First-principles data

HSE06 run on rhombohedral In₃Ga₄P₆As (R3m), (0001)-plane biaxial strain: -3% finished: out-of-plane strain ε⊥ for the (0001) orientation = 1.537 %
PBEsol run on FeAuF6 (R-3), -0.8% biaxial strain in the (10-10) plane (remark: without LO-TO splitting) finished: highest optical phonon frequency at Γ = 506 cm^-1
HSE03 run on tetragonal LaAuGa₆ (P4/mmm) finished: cell volume per atom = 20.0 A^3/atom
PET-MAD-S 1.6 (machine-learned potential) run on rhombohedral ordered AlP₀.₄Sb₀.₆ (R3m) finished: min. optical phonon freq. at Γ (imag. as negative) = 41.17 cm^-1, mean κ_lat (T = 300 K) = 24.32 W/mK, 300 K lattice thermal conductivity (LTC) transverse to the c axis = 27.88 W/mK, lattice thermal conductivity in the c direction at 300 K = 17.21 W/mK, mean κ_lat of the monoisotopic crystal at T = 300 K = 24.64 W/mK
r2SCAN run on SnGe4C (I-4m2), +0.75% biaxial strain in the (001) plane finished: cell volume per atom = 20.8 A^3/atom
LDA run on orthorhombic V₃WSi₂ (Fmm2) finished: electronic density of states near the Fermi level (within about 0.2 eV) = 1.050 states/eV per atom
r2SCAN run on InB3N4 (P-4m2) finished: formation energy from the elements = -0.55 eV per atom
rMS-RPBEl run on hexagonal La₂PtPdP₂ (P6̄m2) finished: electronic density of states near the Fermi level (within about 0.2 eV) = 0.350 states/eV per atom
r2SCAN run on tetragonal SrCu₂O₂ (I4₁/amd) finished: min. optical phonon freq. at Γ (imag. as negative) = 56.83 cm^-1
rigid-ion Morse (force field) run on wurtzite zinc oxide (P6₃mc), (101̄0)-plane biaxial strain: +2.4% (remark: without LO-TO splitting) finished: highest optical phonon frequency at Γ = 641 cm^-1 [experiment: ZnO (P63mc): highest zone-centre phonon 552 cm⁻¹ (the silent B1 mode, at 10 K, by inelastic neutron scattering, on a single crystal)]
r²SCAN+D3(BJ)-ATM run on monoclinic ordered Hg₀.₇₅Zn₀.₂₅Te (Pm) finished: cell volume per atom = 33.2 A^3/atom
r2SCAN run on rhombohedral ordered Cd₀.₆Hg₀.₄Te (R3m) (remark: without LO-TO splitting) finished: highest optical phonon frequency at Γ = 154 cm^-1
DSH run on pyrite FeS2 (Pa-3) finished: calculated electronic band gap = 2.55 eV
MN15 run on rhombohedral Te₂Se (R3m), (0001)-plane biaxial strain: -2.4% finished: calculated Eg (direct) = 2.068 eV
HSE06 run on rock-salt HfC (Fm-3m), +3% biaxial strain in the (111) plane, other dimensions held finished: calculated electronic band gap = 0.00 eV
BLYP run on Li2Cu2TiS4 (I-42m) finished: cell volume per atom = 20.8 A^3/atom